DFT results

Within GGA-PBEsol, hexagonal VMoN2 (space group P63/mmc, no. 194) (P-3m1 configuration, 25% heteroatomic pairs) is found to have a cell volume per atom of 9.2 A^3/atom.
rhombohedral BiAlO3 (space group R3m, no. 160) ((0001)-plane biaxial strain: +1.5%) was studied in PBE0@PBE, where its calculated min. direct gap equals 4.830 eV.
cubic La3PbC (space group Pm-3m, no. 221) was studied in PET-MAD-S 1.6 (machine-learned potential), where its aggregate compressional wave velocity VP equals 3.965 km/s, its polycrystalline transverse sound velocity equals 2.301 km/s and its Debye temperature from elastic wave velocities equals 249.9 K.
Within WC, Ti3AlC (space group Pm-3m) is found to have a mean density of states in a window of roughly ±0.2 eV centred on EF of 0.585 states/eV per atom.
Within PET-OMat-S (machine-learned potential), tetragonal PbSrHf2O6 (space group P4/mmm, no. 123) (at a pressure of 3 GPa) is found to have a lowest optical phonon frequency at Γ (imaginary shown as negative) of -83.00 1/cm.
orthorhombic Sr2HfTiO6 (space group Amm2, no. 38) ((100)-plane biaxial strain: -3%) was studied in MACE-MPA-0 (machine-learned potential), where its E(ε) − E(0) equals 22.03 meV/atom and its ⟨σ∥⟩ (tension positive) equals -9.598 GPa.
Within r²SCAN, orthorhombic TaV2CN2 (space group Amm2, no. 38) ((001)-plane biaxial strain: -2.4%) is found to have a cell length a of 2.663 Å, a b of 8.344 Å, a lattice parameter c of 4.988 Å, a crystallographic density Dx of 9.675 g/cc, a mean nearest-neighbour distance of 2.086 Å and a shortest Ta–neighbor distance in the first coordination shell of 2.140 Å.
Ge2Ga2S5 (space group P-3m1) was studied in rev-vdW-DF2, where its mean density of states in a window of roughly ±0.2 eV centred on EF equals 0.101 states/eV per atom.
WC-type MoP ((0001)-plane biaxial strain: +1%) was studied in GGA-PBE, where its out-of-plane strain ε⊥ for the (0001) orientation equals -0.602 %.
monoclinic VMo3N2 (space group C2/m, no. 12) was studied in LDA, where its average V-site bond length (3 nearest neighbors) equals 1.986 Å.
4H-SiC ((0001)-plane biaxial strain: -3.6%) was studied in PET-OMAD-S (machine-learned potential), where its cell volume per atom equals 9.7 A^3/atom. Measurements on unstrained SiC (R3m) find a volume of 10.34 Å³/atom (diffraction).
Within GGA-PBE, trigonal Li2MnF6 (space group P-31m, no. 162) is found to have a max. atomic spin moment ms of 2.679 μ_B.
SnBiBr (space group P3m1) was studied in r2SCAN+D3(BJ), where its mean magnitude of the group velocity on the Fermi surface equals 3.530 10⁵ m/s.
Within GGA-PBE, hexagonal HfTiMn3Fe (space group P63/mmc, no. 194) is found to have a cell volume per atom of 13.2 A^3/atom.
GeSi3O8 (space group P3) (+1.6% uniaxial strain along [0001], other dimensions held) was studied in PBE+D3(BJ), where its hole eff. mass (directional harmonic avg.) equals 1.931 m_0.
Within GGA-PBEsol, orthorhombic SiO2 (space group Ima2, no. 46) is found to have a calculated min. direct gap of 5.967 eV. Measurements on SiO2 (P42/mnm) find an optical gap of 8.75 eV (single crystal, 290 K, optical absorption threshold).